Calculated properties

With HSE06 hybrid DFT, we obtain for CuOSc2 in R3m ((0001) in-plane biaxial strain of +1.5%) (remark: without LO-TO splitting) a highest Γ-point phonon frequency of 334 1/cm.
With HSE06 hybrid DFT, we obtain for MgO2Zn in Pmmn ((100) in-plane biaxial strain of -1.5%) a calculated lowest direct bandgap of 4.989 eV. As measured, MgO2Zn (alloy, P63mc) has a band gap of 4.5 eV (film).
Calculations on Ag3Si2Sr in P6/mmm with SevenNet-0 (machine-learned potential) yield a K0 of 77 GPa.
With EAM (force field), we obtain for Al2CoCuNi in P3m1 a frequency of the lowest Γ-point optical mode (negative values denote imaginary frequencies) of 113.3 1/cm.
Calculations on TaRuPtCu in Pmmm with TM yield a mean atomic volume of 14.3 Å³/atom.
Calculations on CuFr2I6Mo in Fm-3m with r2SCAN+rVV10 (remark: not the ground state) yield a net spin moment of 0.30 μ_B/atom.
With HSE06 hybrid DFT, we obtain for Bi4GaIn3 in I-42m a DOS within ~0.2 eV of EF of 0.027 states/eV per atom.
Calculations on graphite (C) in P6_3/mmc (P63/mmc symmetry prior to optimization) with rev-vdW-DF2 (remark: without LO-TO splitting) yield a highest Γ-point phonon frequency of 1566 1/cm. When C (P63/mmc) is measured, the highest zone-centre phonon is 1588 cm⁻¹ (hexagonal graphite, 298 K, E1u mode, infrared-active, infrared reflectance).
With HSE06 hybrid DFT, we obtain for Nb2Ru in P-3m1 a mean atomic volume of 16.1 Å³/atom.
With r2SCAN meta-GGA, we obtain for MgLaZn in P-62m a frequency of the lowest Γ-point optical mode (negative values denote imaginary frequencies) of 73.37 1/cm.
With r2SCAN+D3(BJ)+SOC, we obtain for Ga5InN6 in P3m1 a mean atomic volume of 11.9 Å³/atom.
With PET-OMat-S (machine-learned potential), we obtain for La2NiGe3 in Pmm2 a frequency of the lowest Γ-point optical mode (negative values denote imaginary frequencies) of 14.11 1/cm.
With optB86b-vdW, we obtain for Ga5P2Sb3 in I-4m2 (remark: doubtful: it includes the strain energy of another functional's geometry) a formation energy from the elements of -0.17 eV per atom.
Calculations on Ni5V in F-43m with HSE06 hybrid DFT yield a formation energy from the elements of 0.17 eV per atom.
With r2SCAN meta-GGA, we obtain for CdMgSe3Zn in P2_1 a hole effective mass mh* harmonically averaged over directions of 0.406 m₀, an isotropic shear modulus μ (Hill approximation) of 19.45 GPa, a VRH Young's modulus of 52.17 GPa, a frequency of the highest optical mode at Γ in the computed cell of 281.6 1/cm, a mixing energy relative to MgZn2Se3 and MgCd2Se3 in the Cmc21 structure of 1.051 meV per atom and a Hill-averaged Poisson ratio of 0.341.
Calculations on clinosafflorite (As2Co) with r2SCAN+rVV10 yield a calculated Eg of 0.23 eV. In the lab, it shows a band gap of 0.35 eV (thermal gap, approximate).
Calculations on BiLi2Rb4Sb in Amm2 (ε_[001] = +1.5%, uniaxial) with HSE06 hybrid DFT (remark: without LO-TO splitting) yield a highest Γ-point phonon frequency of 419 1/cm.
Calculations on Hf2ZrS3Se3 in P3m1 (at 2 GPa) with MACE-MPA-0+D3(BJ) (machine-learned potential) (remark: without LO-TO splitting) yield a highest Γ-point phonon frequency of 329 1/cm.
With rMS-RPBEl, we obtain for IKPbSe in R3m (remark: doubtful) a hole effective mass mh* harmonically averaged over directions of 1.400 m₀.
Calculations on β-Ge2Mo in I4/mmm (ε_[100] = -3.6%, uniaxial) with WC yield a mean atomic volume of 14.9 Å³/atom. When unstrained Ge2Mo (Pnma) is measured, the volume is 15.65 Å³/atom (diffraction).
With r2SCAN+SOC, we obtain for BaF6Sn in R-3m (ε_[11-20] = +2%, uniaxial) a mean atomic volume of 15.3 Å³/atom.
Calculations on 1T-MoTe2 with HSE06 hybrid DFT (remark: doubtful: it includes the strain energy of another functional's geometry) yield a formation energy from the elements of -0.07 eV per atom. In experiments on MoTe2 (P21/m), the formation enthalpy is -84 kJ/mol (powder, 298.15 K, quoted from O'Hare and Hope).
With r2SCAN meta-GGA, we obtain for Ca3PbS4 in P4/mmm (under 6 GPa pressure) (remark: doubtful) a low-frequency dielectric constant of 17.2.
With GGA-PBEsol, we obtain for Cs3RbS2 in P-4m2 (remark: without LO-TO splitting) a highest Γ-point phonon frequency of 176 1/cm.